DFT results

Calculations on ordered Sn$_{0.6}$Si$_{0.3}$Ge$_{0.1}$ (R3m) with PBEsol yield an average volume per atom of 28.8 Å3/atom. Calculations on V$_3$Se$_4$(0001) (P6$_3$/m) (film 8.3 angstroms in thickness) with r²SCAN yield a largest local magnetic moment (spin contribution) of 2.286 Bohr magnetons. Calculations on trirutile-type NiTa$_2$O$_6$ with PBEsol yield a largest local magnetic moment (spin contribution) of 1.538 Bohr magnetons. Experiment gives NiTa2O6 (P42/mnm) an ordered moment of 1.93 μB (for Ni, at 2 K, by neutron diffraction, on a powder). Calculations on In8Al4P6Sb5As (Cm) with PBEsol yield a formation enthalpy of -0.16 eV per atom. Calculations on Ge substituting for Fe in LiFeSi2O6 (C2/c) (1 in 4) with r²SCAN+rVV10 (remark: not the ground state) yield a calculated widest band gap in the vicinity of the Fermi level of 1.709 eV and a calculated HOMO-LUMO gap of 0.106 eV. Calculations on Zr2WSi2 (P4/mbm) with r²SCAN yield an average volume per atom of 17.0 Å3/atom. With HSEsol, we obtain for Zn substituting for Cd (site 1 of 2) in MgCdTe2 (Cm) (1 in 12) a calculated widest band gap in the vicinity of the Fermi level of 2.390 eV and a calculated HOMO-LUMO gap of 2.390 eV. With HISS, we obtain for Co$_2$AgCu(100) (I4/mmm) (film 5.3 angstroms in thickness) (remark: doubtful: the cells may be in different spin or electronic states, so their differences needn't come from the stated change) a largest local magnetic moment (spin contribution) of 2.375 Bohr magnetons. With vdW-DF, we obtain for FePtO$_3$ (Cmmm) (remark: doubtful) a DOS within ~0.4 eV of E$_F$ of 0.520 states/eV per atom and a spin polarisation in the vicinity of the Fermi level of -83.01 %. With HSE06, we obtain for yttrium substituting for lanthanum (site 4 of 4) in Ba$_3$La$_4$O$_9$ (R3) (1-in-8 replacement) an a-axis lattice constant of 6.308 Å, a lattice parameter c of 26.84 Å, a mean dopant–neighbour distance over the 6 closest atoms of 2.283 Å and a per-atom volume change ΔV/V$_0$ of -1.916 %. With r²SCAN, we obtain for Mg$_2$Al$_3$GaO$_8$ (R-3m) an effective mass of electrons of 0.37 mₑ. With LDA, we obtain for a two-dimensional crystal of CaOBr (C2/m) (1L) a VBM depth below vacuum of 7.96 eV. With SevenNet-0 (machine-learned potential), we obtain for Sr$_2$Cu$_3$Ga$_4$Ge (P-4m2) a K$_0$ of 57 GPa. Calculations on a neutral vanadium-on-phosphorus antisite in a sheet of VPO$_5$ (28 atoms/cell) with HSE06 yield an electron affinity of 5.52 eV. With PBEsol, we obtain for nitrogen substituting for oxygen in Na$_2$LaO$_6$I (R-3) (1-in-18 replacement) a substitution energy of 4.97 eV. Calculations on AgInSe$_2$ (P3m1) with r²SCAN (remark: doubtful) yield a mean Fermi velocity ⟨v$_F$⟩ of 2.777 10⁵ m/s.